We ran DFT (PBEsol) on γ-TiCu and found that its mean atomic volume is 13.8 A^3/atom. Experimentally, it has a volume of 14.22 Å³/atom (diffraction).
When L12 CuAu3 is calculated with DFT (PBEsol), the longitudinal sound speed in the polycrystalline material is 3.575 km/s, the shear sound speed (polycrystalline) is 1.441 km/s and the Debye temperature ΘD from the average sound velocity is 194.1 K.
When a sheet of ZrSSe (-1.5% biaxial strain in its plane) is calculated with WC, the conduction-band effective mass is 0.35 m_0.
When Li2AgSb [F-43m] is calculated with DFT-LDA (remark: doubtful: the gap is so narrow that the bands may be crossed or inverted), the calculated E_gap is 0.07 eV.
We ran MACE-MPA-0 (machine-learned potential) on InGaAl2O6 [Cm] and found that its frequency of the lowest Γ-point optical mode (negative values denote imaginary frequencies) is 106.0 cm^-1.
When Na2Cd3Te4 [P-43m] (at 1.5 GPa) is calculated with DFT (PBEsol) (remark: doubtful), the total (electronic + ionic) dielectric constant is 10.3.
When ZnMnTe2 [Pmmm] (+2.25% biaxial strain in the (010) plane, other dimensions held) is calculated with DFT-LDA, the magnetization M is 0.00 Bohr magnetons per atom.
We ran CHGNet 0.3.0 (machine-learned potential) on MgCdZn2S4 [P3m1] (+0.75% biaxial strain in the (0001) plane) and found that its mean atomic volume is 22.5 A^3/atom.